Sb₂SeTe₂ (R3m), ultrathin sheet, 2 layers; PBE+D3(BJ) (remark: doubtful); valence band maximum below the vacuum level 4.44 eV
CuIn₅O₈ (F4̄3m), neutral indium vacancy (V_In) (4-fold site), 28-atom cell; r2SCAN+rVV10 (remark: doubtful); electronic DOS in a window of about ±0.4 eV centered on the Fermi energy 0.504 states/eV per atom
C40 tantalum disilicide (P6₂22), (0001)-oriented surface, 11.0 Å film; DFT (r2SCAN) (remark: doubtful: it includes the strain energy of another functional's geometry); γ_surf 2.52 J/m²
Sb4S3Te3, sheet; RPBE (remark: doubtful); valence band maximum below the vacuum level 5.70 eV
α-tin, (111)-oriented surface, 3.8 Å film, hydrogen-capped; optB88-vdW; electron affinity (EA) 4.72 eV
YSc₂N₃ (P3̄m1); DFT-PBE; electronic DOS in a window of about ±0.4 eV centered on the Fermi energy 0.038 states/eV per atom
HfPtS₄ (P2/m); PBE+D3(BJ); calculated band-gap energy 0.68 eV
ordered Sn₀.₃₇₅Si₀.₁₂₅Ge₀.₅ (P3m1); DFT (LDA); electronic DOS in a window of about ±0.4 eV centered on the Fermi energy 0.170 states/eV per atom
B2 cobalt aluminide, (110)-oriented surface, 6.0 Å film; DFT-PBE; work function 4.79 eV
coloradoite (mercury telluride); DFT-PBEsol (remark: doubtful); GH 11.49 GPa; Young's modulus (Voigt–Reuss–Hill average) 31.59 GPa; C11 50.21 GPa; C12 37.95 GPa; C44 17.47 GPa; νH 0.375 [measured: shear modulus = 14.7 GPa, Young's modulus = 39.4 GPa (290 K, Hill average from single-crystal stiffnesses), C11 = 53.86 GPa (single crystal, 290 K, ultrasonic), C12 = 36.6 GPa (cubic), C44 = 21.1 GPa (single crystal), Poisson's ratio = 0.344 (isotropic average of measured elastic constants)]
wurtzite AlN (P63mc), (10-10) surface, 13.6 Å film; DFT-PBE; γ_surf 2.13 J/m²
L10 NiFe, (110)-oriented surface, 10.5 Å film; DFT-PBEsol; mean NN distance 2.448 Å; z_max − z_min of the slab's atomic positions 8.718 Å; smallest interatomic separation 2.426 Å
Ta₃VO₁₀ (Amm2); r2SCANh; calculated widest gap in the density of states around EF 2.960 eV; calculated highest occupied to lowest unoccupied eigenvalue gap 2.960 eV
GaAlPSb (R3m), (112̄0)-oriented surface, 6.2 Å film; HSE06@PBE; calculated band-gap energy 0.70 eV
monoclinic aluminum niobate, (100)-oriented surface, 17.5 Å film; revPBE; valence band maximum below the vacuum level 7.42 eV
Na₂CdPb (F4̄3m); PBE+D3(BJ); electronic DOS in a window of about ±0.4 eV centered on the Fermi energy 0.204 states/eV per atom
InGa3S4 (P3m1); r2SCAN+rVV10; calculated widest gap in the density of states around EF 1.690 eV; calculated highest occupied to lowest unoccupied eigenvalue gap 1.690 eV
FePtSi₂ (P2₁), (001)-oriented surface, 4.7 Å film; SCAN (remark: doubtful: the gap is so narrow that the bands may be crossed or inverted); calculated band-gap energy 0.06 eV
VNiSi (F4̄3m), (110)-oriented surface, 5.8 Å film; MACE-MPA-0 (machine-learned potential); γ_surf 1.93 J/m²
Hf₃ZrTi₄Si₈ (Pm), neutral silicon vacancy (V_Si) (site 6 of 8), 32-atom cell, from the pure elements; DFT (r2SCAN) (remark: doubtful: it includes the strain energy of another functional's geometry); formation energy 2.56 eV
Sn₂Ge₂Se₅S₃, ultrathin sheet; DFT-PBEsol; mean NN distance 2.509 Å; distance between the outermost atomic planes 3.118 Å; a-axis length 7.265 Å; b-axis length 12.58 Å; mean Se–neighbor distance (3 nearest neighbors) 2.612 Å; mean S–neighbor distance (3 nearest neighbors) 2.525 Å
CuAu-ordered Ga₀.₅Al₀.₅As, neutral arsenic-on-gallium antisite defect (As_Ga), 64-atom cell, from the pure elements; PET-OMat-S (machine-learned potential); formation energy 1.74 eV
Li₄SO (P4/mmm); DFT-PBE; frequency of the highest optical mode at Γ in the computed cell 643.7 cm^-1
ScGa2AlO6 (R3); DFT-PBE; cell volume per atom 10.2 Å³/atom